Compound	Symmetry	System	experimental value	Functional	Remark	Highest phonon wavenumber at q = 0 (without LO–TO splitting) [1/cm]
AlZnNO	Pca2_1	-	-	r²SCAN+D3(BJ)	without LO-TO splitting	772
FeCoNi2	P4/mmm	-	-	r²SCAN	without LO-TO splitting	296
MgSnSe2	P6_3mc	-	-	r²SCAN+rVV10	without LO-TO splitting	306
Au4Pd6EuLa	Immm	-	-	MACE-MPA-0 (machine-learned potential)	without LO-TO splitting	213
Nb2Ti2SeS	Imma	shear strain of +2.25% between the [010] and [001] directions	-	rVV10	without LO-TO splitting	312
Ba2MnTeO6	Fm-3m	-	-	r²SCAN	not the ground state; without LO-TO splitting	658
BiNaTe2	R-3m	-	-	GGA-PBEsol	without LO-TO splitting	142
Ba2GeTe4	P2_1/m	-	-	PET-OMat-S (machine-learned potential)	without LO-TO splitting	221
YLa3O	Pm-3m	at 0.5 GPa	-	HSE	without LO-TO splitting	268
Al4CdP4Te	R3m	ε = +2% along [11-20], all other strain components zero	-	GGA-PBEsol	without LO-TO splitting	435
CsSiS3	P-1	cell parameters taken from CsSiSe3	-	GGA-PBEsol	without LO-TO splitting	641
NbS2IBr	P-1	-	-	MACE-MPA-0+D3(BJ) (machine-learned potential)	without LO-TO splitting	571
NiPd2Sc3	P4/mmm	-	-	HSE03	without LO-TO splitting	258
Cd2TlBO3BrCl	R3	-	-	HSE	without LO-TO splitting	1262
Ga2AlPSb2	I-4m2	on the lattice of Ga2AlAsSb2	-	HSE	without LO-TO splitting	271
beta-magnesium silicide	-	-1.2% uniaxial strain parallel to [001]	unstrained Mg2Si (Fm-3m): highest zone-centre phonon 267 cm⁻¹ (at 300 K)	GGA-PBEsol	without LO-TO splitting	286